Computed values

Formula, Space group, System, Functional, Remark, Result, measured
Si5P6O25, No. 148, +3.6% (0001) biaxial strain, PBE, -, strain energy Es 12.54 meV/atom; direction-averaged in-plane stress σip (positive for tension) 4.722 GPa, -
PbGeSe2, No. 99, -, PBE, doubtful: the gap is so narrow that the bands may be crossed or inverted, calculated bandgap energy 0.03 eV, -
Al2GaN3, No. 8, -, PBE0@PBE, -, calculated lowest direct bandgap 5.267 eV, "Al2GaN3 (alloy, P63mc): band gap = 4.87 eV (film, optical transmittance and reflectance)"
CuPt-ordered In0.5Ga0.5As, No. 160, -, PBE, -, cell volume per atom 27.2 Å^3/atom, -
MgO, No. 225, -, PBEsol, -, calculated bandgap energy 4.61 eV, band gap = 7.8 eV (direct)
La2Au4AgPb, R-3m, -, MACE-MPA-0 (machine-learned potential), -, C44 8.44 GPa, -
CoMgO2, No. 26, -1.5% (001) biaxial strain, rigid-ion Morse (force field), -, cell volume per atom 11.9 Å^3/atom, -
BaSrTa2O6, Amm2, +1.6% uniaxial strain along [100], PET-MAD-S 1.6 (machine-learned potential), -, strain energy Es 2.268 meV/atom; uniaxial stress (tension positive) 3.437 GPa, -
WLi4O4, No. 87, under uniaxial strain of -0.5% in the [100] direction, PET-OMat-S (machine-learned potential), -, cell volume per atom 10.7 Å^3/atom, -
SrTiO3, P4mm, on the lattice of BaTiO3, PBEsol, without LO-TO splitting, highest optical phonon frequency at Γ 562 1/cm, "unstrained SrTiO3 (cubic perovskite, Pm-3m): highest zone-centre phonon = 546.1 cm⁻¹ (single crystal, 300 K, FTIR reflectivity)"
GeSiCSn, No. 6, -0.5% (010) biaxial strain, PBEsol, -, electronic DOS in a window of about ±0.2 eV centered on the Fermi energy 0.311 states/eV per atom; strain energy Es 0.398 meV/atom; direction-averaged in-plane stress σip (positive for tension) -0.653 GPa, -
AlGa3B2N6, No. 8, -, PBEsol, -, harmonic mean of the directional hole effective masses 0.665 m_e, -
ZrPCl, No. 156, "(0001)-plane biaxial strain: +2.4%, cell clamped out of plane", PBE+D3(BJ), -, strain energy Es 8.798 meV/atom; direction-averaged in-plane stress σip (positive for tension) 2.807 GPa, -
PbSiAsSb, No. 160, -, rev-vdW-DF2, without LO-TO splitting, highest optical phonon frequency at Γ 415 1/cm, -
GaAuSSe, No. 8, +1% (001) biaxial strain, r2SCAN+D3(BJ), -, cell volume per atom 22.4 Å^3/atom, -
InScCdO4, No. 160, under uniaxial strain of +3% in the [0001] direction, PBE, -, CBM effective mass 0.24 m_e, -
SnTe, -, sheet, PBEsol, "doubtful: the k-points may have missed a band edge, or a crossing of bands", ionization potential (IP) 4.06 eV, -
Ga4TeSe2S, No. 160, -, PET-MAD-S 1.6+D3(BJ) (machine-learned potential), -, E_form -0.63 eV/atom, -
alpha-CdSO4, No. 31, "-4.5% strain along [001], no Poisson relaxation", PBE, -, mean nearest-neighbour (NN) spacing 1.615 Å; shortest O nearest-neighbour distance 1.482 Å; longest O bond length in the first coordination shell 1.499 Å, -
K3NaS2O8, P-3m1, at 10 GPa, PBE0@PBE, -, calculated bandgap energy 9.41 eV, -
Hf3N2, No. 160, -0.8% (10-10) biaxial strain, PBE, -, cell volume per atom 13.8 Å^3/atom, -
Ni2Fe, No. 69, -, MACE-MPA-0 (machine-learned potential), -, cell volume per atom 11.3 Å^3/atom, -
Pd5Ca, No. 191, -, r2SCAN, -, electronic DOS in a window of about ±0.2 eV centered on the Fermi energy 0.856 states/eV per atom; isotropic shear modulus μ (Hill approximation) 53.63 GPa; Hill-averaged Young's modulus 141.3 GPa; C11 187.9 GPa; C12 90.17 GPa; C13 92.29 GPa, -
CdHgSr4Ge2, No. 166, -3% (11-20) biaxial strain, SevenNet-l3i5 (machine-learned potential), -, cell volume per atom 29.5 Å^3/atom, -
ordered Ga2Se1.5Te1.5, No. 12, -, rev-vdW-DF2, -, electronic DOS in a window of about ±0.2 eV centered on the Fermi energy 0.321 states/eV per atom, -
FeCsGeO4, No. 173, -, PBE+U, -, unit-cell parameter a 5.666 Å; cell parameter along the c axis 9.523 Å, -
Ga3ScMg2O8, No. 8, -0.75% (001) biaxial strain, PBE, -, CBM effective mass 0.30 m_e, -
NbCoSe4, No. 187, -, PBE, -, electronic DOS in a window of about ±0.2 eV centered on the Fermi energy 0.801 states/eV per atom, -
Pt2KS3, No. 166, -, PET-OMAD-S (machine-learned potential), -, cell volume per atom 22.9 Å^3/atom, volume = 22.63 Å³/atom (diffraction)
RuO4, No. 218, at 2 gigapascals, r2SCAN+D3(BJ), -, cell volume per atom 13.3 Å^3/atom, -
ordered InP0.75As0.25, No. 8, -, PET-OMat-S (machine-learned potential), -, lowest optical phonon frequency at Γ (imaginary shown as negative) 47.12 1/cm, -
ordered Sn0.5Si0.5O2, No. 20, -, SevenNet-l3i5 (machine-learned potential), -, isotropic shear modulus μ (Hill approximation) 15.95 GPa; Hill-averaged Young's modulus 29.33 GPa; ω_max(Γ) of the simulation cell 997.1 1/cm, -